Computed values

iron oxyfluoride [P4₂/m] | r2SCAN+U | maximum local moment m_max 3.88 μB | μ_0M 0.00 T | energy advantage of parallel spin alignment over the best alternative arrangement -213 meV per magnetic atom [measured: FeOF (tetragonal, P42/mnm): ordered moment 4.8 μB (for Fe, neutron diffraction)]
manganotapiolite (manganese tantalate) | PBE+U | maximum local moment m_max 4.23 μB | μ_0M 0.00 T | energy advantage of parallel spin alignment over the best alternative arrangement -4 meV per magnetic atom
Pd₃Gd [Pm3̄m] | PBE | maximum local moment m_max 6.94 μB | μ_0M 0.00 T | magnitude of the spin polarization at the Fermi level 0.0 % | energy advantage of parallel spin alignment over the best alternative arrangement -2 meV per magnetic atom [measured: saturation moment per atom 1.75 μB (cubic AuCu3 type, 1.8 K, isothermal magnetisation)]
KMoCl6 [P21/m] | r2SCAN+U+rVV10 | maximum local moment m_max 0.74 μB | μ_0M 0.00 T | energy advantage of parallel spin alignment over the best alternative arrangement -2 meV per magnetic atom
LiGdO2 [P21/c] | r²SCAN | maximum local moment m_max 6.86 μB | μ_0M 0.00 T | energy advantage of parallel spin alignment over the best alternative arrangement -4 meV per magnetic atom
VCoO₃F [P2₁/m] | r2SCAN+U | maximum local moment m_max 2.59 μB | μ_0M 0.00 T | energy advantage of parallel spin alignment over the best alternative arrangement -1.4 meV per magnetic atom
Rh₅FeSc₂B₂ [P4/mbm] | PBE | maximum local moment m_max 3.19 μB | μ_0M 0.37 T | magnitude of the spin polarization at the Fermi level 9 % | energy advantage of parallel spin alignment over the best alternative arrangement 24 meV per magnetic atom [measured: saturation moment per atom 0.33 μB (ordered Ti3Co5B2 type, maximum measured value)]
iron(III) fluoride [P4₂/mnm] | r2SCAN+U | maximum local moment m_max 4.07 μB | μ_0M 0.00 T | energy advantage of parallel spin alignment over the best alternative arrangement -92 meV per magnetic atom [measured: FeF3 (R-3c): saturation magnetisation 0.004 T (300 K, weak ferromagnetic moment); FeF3 (pyrochlore, Fd-3m): ordered moment 3.32 μB (for Fe, neutron diffraction)]
NiCu₂LiS₄ [I4̄2m] | r²SCAN | maximum local moment m_max 0.98 μB | μ_0M 0.10 T | magnitude of the spin polarization at the Fermi level 40 % | energy advantage of parallel spin alignment over the best alternative arrangement 16 meV per magnetic atom
manganese(II) iodide [Pnnm] | r2SCAN+U+rVV10 | maximum local moment m_max 4.60 μB | μ_0M 0.00 T | energy advantage of parallel spin alignment over the best alternative arrangement -24 meV per magnetic atom [measured: MnI2 (trigonal, P-3m1): ordered moment 4.6 μB (for Mn, 1.3 K)]
inverse Heusler RhFe₂Si | PBE | maximum local moment m_max 2.85 μB | μ_0M 1.17 T | magnitude of the spin polarization at the Fermi level 52 % | energy advantage of parallel spin alignment over the best alternative arrangement 109 meV per magnetic atom
epsilon-iron oxyhydroxide [Pmn2₁] | r2SCAN+U+rVV10 | maximum local moment m_max 3.91 μB | μ_0M 0.00 T | energy advantage of parallel spin alignment over the best alternative arrangement -196 meV per magnetic atom [measured: FeO(OH) (Pnma): ordered moment 4.45 μB (for Fe, at 15 K, by neutron diffraction, on a powder); FeO(OH) (goethite, Pnma): saturation magnetisation 0.0025 T (weak moment from uncompensated spins at vacancies)]